We ran DFT (r2SCAN) on Er$_{4}$Cu(C$_{2}$O$_{4}$)$_{2}$(HPO$_{3}$)$_{4}$(OH)·7H$_{2}$O (P1, no. 1) and found that its mean atomic volume is 10 Å3/atom.
When NdCdPO (R-3m) is calculated with DFT (r2SCAN), the mean atomic volume is 20 Å3/atom.
When SrSbS3 (Cc) is calculated with r²SCAN+rVV10, the mean atomic volume is 28 Å3/atom.
When SrHI (P4/nmm) is measured, the volume is 26.91 Å³/atom (diffraction). We ran vdW-DF3-opt2 on SrHI (P4/nmm) and found that its mean atomic volume is 25 Å3/atom.
When ordered Cs$_{0.25}$Rb$_{0.75}$F (Pm$\bar{3}$m, no. 221) is calculated with DFT (r2SCAN), the mean atomic volume is 24 Å3/atom.
When B6Ni2Tb (Immm) is calculated with DFT (PBEsol), the mean atomic volume is 9 Å3/atom.
When InTiSBr5 (P21) is calculated with r²SCAN+rVV10, the mean atomic volume is 29 Å3/atom.
When the barium beryllium silicide BaBe$_{4}$Si$_{3}$ (P4/mmm, no. 123) is calculated with DFT (r2SCAN), the mean atomic volume is 17 Å3/atom.
We ran r²SCAN+D4 on BiCl$_{2}$O$_{2}$Y (Imma, no. 74) and found that its mean atomic volume is 18 Å3/atom.
We ran DFT (r2SCAN) on MgRhSb (Pnma) and found that its mean atomic volume is 19 Å3/atom.
We ran r²SCAN+rVV10 on the lithium titanium sulfide Li$_{4}$TiS$_{4}$ (I222, no. 23) and found that its mean atomic volume is 19 Å3/atom.
When the lithium palladium hydride Li$_{8}$Pd$_{5}$H$_{7}$ (I4mm, no. 107) (spin polarisation off) is calculated with DFT (r2SCAN), the mean atomic volume is 10 Å3/atom.